Calculated properties

Al<sub>5</sub>N<sub>6</sub>Y in P2/m / PBEsol / heat of formation: -1.29 eV atom⁻¹
CaLaSn in P6<sub>3</sub>/mmc / PET-MAD-S 1.6 (machine-learned potential) / bulk modulus B: 45 GPa
cubic CV, (001) slab, film thickness 10.4 Å / PBE / average nearest-neighbour interatomic distance: 2.018 Å / distance between the top and bottom atomic planes of the slab: 8.427 Å / shortest interatomic distance: 1.941 Å
monoclinic AlGaO<sub>3</sub> in C2/m / HSE06@PBE / calculated energy gap: 5.07 eV [experiment: AlGaO3 (alloy, R-3c): band gap = 6.45 eV (film, XPS energy-loss onset)]
ordered AlAs<sub>0.5</sub>P<sub>0.5</sub> in P3m1, (11-20) slab, film thickness 3.9 Å / LDA / ionization potential: 6.02 eV
AsIn<sub>3</sub>P<sub>2</sub> in Cc / r2SCAN0 / calculated energy gap: 1.92 eV
Hf<sub>3</sub>N<sub>8</sub>Si<sub>3</sub> in P-6 / PBE / calculated energy gap: 2.25 eV
ordered W<sub>0.5</sub>Mo<sub>0.5</sub>S<sub>0.5</sub>Te<sub>1.5</sub> in Cm, 2D slab, 3L / HSE06@PBE / calculated energy gap: 0.88 eV
HfSnS4, sheet / PBE / N(E) within ~0.4 eV of E<sub>F</sub>: 0.068 states/eV per atom
LaNaNi<sub>2</sub>O<sub>4</sub> in Amm2, (010) slab, film thickness 7.3 Å / PBE (remark: doubtful) / N(E) within ~0.2 eV of E<sub>F</sub>: 0.316 states/eV per atom / largest on-site spin moment: 0.529 Bohr magnetons
Ga4TeSe2S in P2/m, sheet, 1 layer / PBE0@PBE (remark: doubtful) / ionization potential: 6.40 eV
ilmenite-type O<sub>3</sub>TiZn in R-3 / PBE / heat of formation: -2.39 eV atom⁻¹ [experiment: formation enthalpy = -309.1 kcal/mol (298 K)]
1T-PtSe<sub>2</sub> in P-3m1, 2D slab, 2L / PBEsol / electron affinity (EA): 4.66 eV
AlAs<sub>3</sub>In<sub>2</sub> in I-4m2 / PBE / a-axis length: 4.263 Å / lattice constant c: 18.09 Å
GaLiMg<sub>2</sub> in Fm-3m / LDA / average volume per atom: 17.4 Å^3/atom [experiment: volume = 17.72 Å³/atom (diffraction)]
ordered Cd<sub>0.2</sub>Hg<sub>0.8</sub>Te in R3m / Stillinger-Weber (force field) / elastic tensor component C<sub>44</sub>: 13.89 GPa
ordered SnS<sub>1.5</sub>Se<sub>0.5</sub> in Imm2, Cl on the S site (site 2 of 3), 1/12 substitution / PBE (remark: doubtful: it includes the strain energy of another functional's geometry) / substitutional energy: -0.66 eV
Sc2AlN3 in C2/m / PBE / ε<sub>s</sub>: 45.4
C<sub>8</sub>MoSi<sub>7</sub> in R3m / vdW-DF-cx (remark: doubtful: the average over energy may be far from the value at the Fermi level itself, and can even change the other way) / N(E) within ~0.4 eV of E<sub>F</sub>: 0.123 states/eV per atom
HfTiO4 in P21/m, neutral Hf vacancy, 24-atom cell, from the pure elements / LDA (remark: doubtful: it includes the strain energy of another functional's geometry) / E<sub>form</sub>: 14.19 eV
SnSi4Ge5 in Cm / PBEsol / N(E) within ~0.4 eV of E<sub>F</sub>: 0.077 states/eV per atom
Ca8Bi3SbO2 in Amm2 / SevenNet-0 (machine-learned potential) / heat of formation: -1.56 eV atom⁻¹
TaNbW3 in I4mm, (110) surface, 9.1 Å film / PBE / surface energy: 2.89 J/m2
ordered GaTe<sub>0.5</sub>Se<sub>0.5</sub> in P3m1, 2D slab, 3L / PET-OMat-S+D3(BJ) (machine-learned potential) / energy of cleavage: 0.32 J/m2